| Compound | Space group | Case | Functional | Remark | Result | experimental value |
|---|---|---|---|---|---|---|
| MnScVO5 | C2/c | - | r2SCAN+U | - | magnetic moment per atom 0.00 μ_B/atom | - |
| BiCu4O3 | P4/nbm | - | r2SCAN+rVV10 | - | density ρ 8.30 g/cm³; energy above the convex hull of competing phases 246 meV atom⁻¹; E_coh per atom 3.94 eV atom⁻¹; electronic DOS g(E_F) 0.42 per eV per atom | - |
| SnSi2O5 | P2_1/c | - | r2SCAN+rVV10 | - | atomic volume 15.2 Å³/atom | - |
| CuCd4O5 | I4/m | - | r2SCAN+U | - | shear modulus 47 GPa; modulus of elasticity in tension 129 GPa | - |
| Y10TiB16O3 | P-3m1 | - | r2SCAN | - | formation enthalpy -1.17 eV atom⁻¹ | - |
| Mn3PtGa2 | P-6m2 | - | r2SCAN | - | atomic volume 14.7 Å³/atom | - |
| K4CdSF4 | I4/mmm | (1 1 0)-oriented surface | r2SCAN | - | E_surf 0.29 J/m2 | - |
| Cu2Sn3SiN4 | P-42_1m | - | r2SCAN+rVV10 | - | atomic volume 18.1 Å³/atom | - |
| RbPaS3 | Pm-3m | element: Rb | r2SCAN, harmonic | - | lowest Γ-point optical phonon frequency (r2SCAN, negative if imaginary) 60 cm^-1; highest Γ-point phonon frequency without LO-TO splitting (r2SCAN) 280 cm^-1; min. cell-doubling phonon freq. (r2SCAN, imaginary as negative) -15 cm^-1; frequency of the leading phonon instability in r²SCAN (negative, 0 if no mode is unstable) -15 cm^-1; r²SCAN maximum phonon frequency ω_max 436 cm^-1; r2SCAN octahedral tilt mode frequency (negative if imaginary) -15 cm^-1 | - |
| Ru2Be17 | R-3m | compare: mixture | BEEF-vdW against the same mixture relaxed again | - | formation energy from competing phases (BEEF-vdW) -3 meV atom⁻¹ | - |
| NaHgAs | Pnma | - | r2SCAN | - | atomic volume 23.1 Å³/atom | - |
| BiGaO3 | P2_1/m | - | r2SCAN | - | compression modulus 87 GPa | - |
| Mn2CoNiAs2 | R3m | - | r2SCAN | - | density ρ 7.24 g/cm³; E_coh per atom 3.92 eV atom⁻¹; electronic DOS g(E_F) 0.377 per eV per atom | - |
| SnTcO4 | I4_1md | (3 1 2)-oriented surface | r2SCAN | may be polar | E_surf 1.68 J/m2 | - |
| LiNbN2 | R-3m | (10-14)-oriented surface | r2SCAN | - | E_surf 0.89 J/m2 | - |
| Nb4Mn6AuGa | P-3m1 | - | r2SCAN | - | highest magnetic moment on any atom 3.21 Bohr magnetons; volume magnetization μ_0M 0.00 T; Fermi-level spin polarization magnitude 0.00 %; lowest energy among non-FM spin configurations, referenced to FM -169 meV per magnetic atom | - |
| ScInS2 | P6_3/mmc | - | AFQMC on the volume (with the RPA's size correction) | - | auxiliary-field QMC bulk modulus B 54 GPa; AFQMC atomic volume 22.21 Å³/atom; relative change in cell volume on going from DFT to auxiliary-field QMC -1.4 % | - |
| Zn2MoSiN4 | Pc | - | r2SCAN | - | density ρ 6.22 g/cm³ | - |
| Hf2Mn3Al | R-3m | (11-20)-oriented surface | r2SCAN | - | E_surf 2.10 J/m2 | - |
| Ag5SbPON | P1 | - | r2SCAN+rVV10 | - | atomic volume 16.9 Å³/atom | - |
| monoclinic MoO2 | P21/c | - | r2SCAN | - | atomic volume 10.9 Å³/atom | volume = 10.96 Å³/atom (diffraction) |
| Sr2TiSiO6 | P-1 | - | r2SCAN | - | magnetic moment per atom 0.00 μ_B/atom | - |
| Fe2NbSb | P4/mmm | - | r2SCAN+rVV10 | - | atomic volume 15.7 Å³/atom | - |
| zirconyl oxalate | C2/c | - | r2SCAN+rVV10 | - | formation enthalpy -2.10 eV atom⁻¹ | - |